ternesite (Ca5Si2O8(SO4)): calculated and measured properties

Density. Calculations give 2.99 g/cm³ with r2SCAN. In the lab it is 2.95 g/cm³ (silicocarnotite type, single crystal, measured density) and 2.969 g/cm³ (ternesite, X-ray).

Volume. Calculations give 13.34 Å³/atom with r2SCAN. Experiment gives 13.44 Å³/atom (diffraction).